DFT results

crystal; symmetry; functional; V/N [Å³ per atom]; measured
TlRbH2S2; I4/m; HSE06 hybrid DFT; 24.1; -
beta-NiO2H2; -; r2SCAN meta-GGA; 7.7; volume 7.80 Å³/atom (293 K, diffraction)
CsSbSe2; R-3m; r2SCAN meta-GGA; 32.9; CsSbSe2 (P21/c): volume 35.65 Å³/atom (diffraction)
Pb4CuNi3Zr4; P-43m; r2SCAN meta-GGA; 20.1; -
SnTlBa; P3m1; r2SCAN meta-GGA; 36.2; -
AlCaSi; I4_1md; r2SCAN meta-GGA; 22.0; -
tetrarooseveltite (BiAsO4); -; r²SCAN+D4; 12.6; volume 12.58 Å³/atom (diffraction)
ZrICl; P2_1/m; HSE06+D3; 25.4; -